When tetragonal BaPb3SeS3 in I4/mmm is calculated with HSE06, the atomic volume is 29 Å^3/atom. When monoclinic lead selenide Pb2Se3 in C2/m is calculated with rev-vdW-DF2, the atomic volume is 30 Å^3/atom. When Al4SbTe3 in I4/mmm is calculated with PBEsol, the atomic volume is 24 Å^3/atom. When tetragonal strontium ruthenium copper oxide Sr2RuCuO6 in I4/m is calculated with MACE-MPA-0 (machine-learned potential), the atomic volume is 13 Å^3/atom. We ran MACE-MPA-0 (machine-learned potential) on Cs2UBr6 in Fm-3m and found that its atomic volume is 42 Å^3/atom. We ran PBEsol on AgZn2GaS4 in I-42m and found that its atomic volume is 20 Å^3/atom. We ran PBEsol on orthorhombic FeB4 and found that its atomic volume is 7 Å^3/atom. Measurements on it find a volume of 7.28 Å³/atom (diffraction). When monoclinic Mg-Sc-Cu-Ni compound MgSc5Cu4Ni2 in Cm is calculated with HSE06, the atomic volume is 17 Å^3/atom. When monoclinic Zn4SeTe3 in Cm is calculated with Stillinger-Weber (force field), the atomic volume is 27 Å^3/atom. When monoclinic RhSbO4 in P2_1/c is calculated with r2SCAN+rVV10, the atomic volume is 11 Å^3/atom. When La2TiZnAs2O2 in P-4m2 is calculated with r2SCAN, the atomic volume is 19 Å^3/atom. We ran HSE06 on monoclinic Li-La-Au-Zn compound LiLaAu2Zn2 in C2/m and found that its atomic volume is 20 Å^3/atom. We ran PET-OMat-S (machine-learned potential) on zinc-blende MgSe in F-43m and found that its atomic volume is 27 Å^3/atom. When orthorhombic HfTiGe2O8 in Imm2 is calculated with r2SCAN, the atomic volume is 10 Å^3/atom. When cubic sodium silver zirconium selenide NaAg3ZrSe4 in P-43m is calculated with Hartree-Fock, the atomic volume is 35 Å^3/atom. We ran MACE-MPA-0+D3(BJ) (machine-learned potential) on orthorhombic lutetium indium oxide LuInO3 in Pnma and found that its atomic volume is 13 Å^3/atom. We ran PBEsol on Pb2GeTe3 in C2/m and found that its atomic volume is 31 Å^3/atom. When rhombohedral lanthanum yttrium gallium oxide LaYGa2O6 in R32 is calculated with r2SCAN, the atomic volume is 11 Å^3/atom. When orthorhombic potassium gallium sulfide KGaS2 in Pna2_1 is calculated with MACE-MPA-0 (machine-learned potential), the atomic volume is 26 Å^3/atom. We ran PBEsol on rhombohedral Co-Ni-Cu compound Co5NiCu in R3m and found that its atomic volume is 11 Å^3/atom. We ran r2SCAN on orthorhombic Ti-W-Ni compound Ti2WNi in Cmmm (remark: doubtful: the cells may be in different spin or electronic states, so their differences needn't come from the stated change) and found that its atomic volume is 15 Å^3/atom. When Au4Ag3CdIn in Cm is calculated with OFR2, the atomic volume is 18 Å^3/atom. When orthorhombic Zr-Nb-Ni compound ZrNb7Ni in Imm2 is calculated with PBEsol, the atomic volume is 17 Å^3/atom. When YNiO3 in Pnma is calculated with r2SCAN, the atomic volume is 10 Å^3/atom. We ran BEEF-vdW on ZrPtZn in P-62m and found that its atomic volume is 18 Å^3/atom. We ran PBEsol on rhombohedral potassium rubidium cadmium phosphide K3RbCdP2 in R3m and found that its atomic volume is 36 Å^3/atom. When orthorhombic Au-Ag-Al compound Au8Ag3Al2 in Cmmm is calculated with MACE-MPA-0 (machine-learned potential), the atomic volume is 19 Å^3/atom. We ran PBEsol on TaNiGe in Pnma and found that its atomic volume is 14 Å^3/atom. We ran PBEsol on tetragonal gallium aluminum arsenide Ga3Al2As5 in I-4m2 and found that its atomic volume is 23 Å^3/atom. When orthorhombic Ti-Ru-Ni-Al compound Ti3Ru3Ni2Al2 in Amm2 is calculated with r2SCAN+rVV10, the atomic volume is 13 Å^3/atom. When tetragonal Ba-Rh-Co-Sn compound BaRhCoSn2 in P4/nmm is calculated with PET-OMat-S (machine-learned potential), the atomic volume is 23 Å^3/atom. When tetragonal Rh-Pt compound RhPt8 in I4/mmm is calculated with PET-OMat-S (machine-learned potential), the atomic volume is 15 Å^3/atom.